Calculated properties

When Cs₂TaOBrCl₄ in #107 is calculated with HSE06 hybrid DFT, the calculated minimum direct energy gap is 3.563 eV.
We ran HISS on chalcopyrite ZnSiSb₂ and found that its calculated minimum direct energy gap is 1.656 eV.
In the lab, unstrained ZnSe (wurtzite, P63mc) shows a band gap of 2.8 eV (300 K, direct). When wurtzite ZnSe in P63mc (-3% biaxial strain in the (10-10) plane) is calculated with DFT (PBEsol), the calculated minimum direct energy gap is 1.329 eV.
When RbYS₂ in #166 is calculated with WC, the calculated minimum direct energy gap is 2.874 eV.
When Al₆P₃AsSb₂ in #156 ([0001] axis strained by +1%, remaining dimensions unchanged) is calculated with DFT-LDA (remark: doubtful: the gap is so narrow that the bands may be crossed or inverted), the calculated minimum direct energy gap is 0.113 eV.
When KTlIn₂Cl₄ in #10 (at the lattice parameters of RbTlIn₂Cl₄) is calculated with DD-RSH-CAM, the calculated minimum direct energy gap is 3.658 eV.
When Pt₃CdO₆ in #65 (at the lattice parameters of Pt₃ZnO₆) is calculated with HSE06 hybrid DFT, the calculated minimum direct energy gap is 1.347 eV.
When ordered Cd₀.₇₅Zn₀.₂₅Se in #160 (at the lattice parameters of Cd₃ZnS₄) is calculated with HSE06 hybrid DFT, the calculated minimum direct energy gap is 1.873 eV.
When Sr₂LaAgF₈ in #139 (at the lattice parameters of Ca₂LaAgF₈) is calculated with TASK, the calculated minimum direct energy gap is 5.585 eV.
When enargite-type Cu₃PS₄ (-0.8% equibiaxial strain in (001)) is calculated with v2-sregTM, the calculated minimum direct energy gap is 1.375 eV.
We ran DFT (PBEsol) on PbCd3SeTe3 in Pmm2 and found that its calculated minimum direct energy gap is 1.500 eV.
We ran HISS on GeS2 in P3121 (+0.75% biaxial strain in the (0001) plane) and found that its calculated minimum direct energy gap is 3.674 eV, its E_strain is 0.526 meV/atom and its ⟨σ∥⟩ (tension positive) is 0.488 GPa.
We ran HSE06 hybrid DFT on YSc₂InN₄ in #25 (+2% biaxial strain parallel to (010), zero out-of-plane strain) and found that its calculated minimum direct energy gap is 1.768 eV.
Experiment gives unstrained MgSe (zinc blende, F-43m) a band gap of 4.05 eV (300 K). We ran QSGW on NaCl-type MgSe (-3% equibiaxial strain in (001)) and found that its calculated minimum direct energy gap is 4.748 eV.
When AuAlS2 in P63/mmc is calculated with PBE0, the calculated minimum direct energy gap is 3.428 eV.
When PbGe₄S₂Se₃ in #160 is calculated with HSE03, the calculated minimum direct energy gap is 0.335 eV.
When MgHfN₂ in #62 is calculated with HSE06 hybrid DFT, the calculated minimum direct energy gap is 2.729 eV.
When Cs3RbS2 in P-4m2 (at 0.5 GPa) is calculated with WC, the calculated minimum direct energy gap is 2.073 eV.
When ordered Sn₀.₂₅Ge₀.₇₅O in #1 (+2.25% biaxial strain parallel to (001), zero out-of-plane strain) is calculated with rVV10, the calculated minimum direct energy gap is 1.812 eV.
We ran HSE06 hybrid DFT on ScPdAs in #216 and found that its calculated minimum direct energy gap is 1.057 eV.
When PbZn3S4 in P-43m is calculated with MGGAC, the calculated minimum direct energy gap is 2.266 eV.
When HfSSe in #156 (-3% equibiaxial strain in (0001)) is calculated with HSE06+D3(BJ), the calculated minimum direct energy gap is 2.171 eV.
Experiment gives unstrained GaN (P63mc) a band gap of 3.39 eV (300 K). When GaN in #160 (+1.6% equibiaxial strain in (0001)) is calculated with DD-PBE0, the calculated minimum direct energy gap is 2.934 eV.
We ran r2SCAN meta-GGA on MgPb₂SSe₂ in #36 and found that its calculated minimum direct energy gap is 1.610 eV.
When AsPO₂F₆ in #2 (4 GPa) is calculated with vdW-DF3-opt1, the calculated minimum direct energy gap is 5.024 eV.
We ran mBJ on MgZn2Se3 in P31m and found that its calculated minimum direct energy gap is 3.048 eV.
When Ga₃AlP₃Sb in #160 is calculated with HISS+SOC, the calculated minimum direct energy gap is 0.786 eV and the hole effective mass mh* harmonically averaged over directions is 0.251 m₀.
In the lab, unstrained Mg3N2 (Ia-3) shows a band gap of 2.8 eV. We ran HSE06 hybrid DFT on Mg₃N₂ in #194 (-0.75% equibiaxial strain in (0001)) and found that its calculated minimum direct energy gap is 2.565 eV, its E_strain is 1.325 meV/atom and its ⟨σ∥⟩ (tension positive) is -2.306 GPa.
In experiments on Ba3Y4O9 (R3), the band gap is 5.59 eV (powder, diffuse reflectance). We ran GAM on Ba3Y4O9 in R3 and found that its calculated minimum direct energy gap is 3.357 eV.
We ran r2SCAN+D3(BJ) on HfSn2S4Se2 in Cm and found that its calculated minimum direct energy gap is 1.174 eV.
We ran PBEsol+U on CsLaS₂ in #166 and found that its calculated minimum direct energy gap is 2.495 eV.
We ran LAK on Mg₄TaPN₆ in #8 and found that its calculated minimum direct energy gap is 3.405 eV.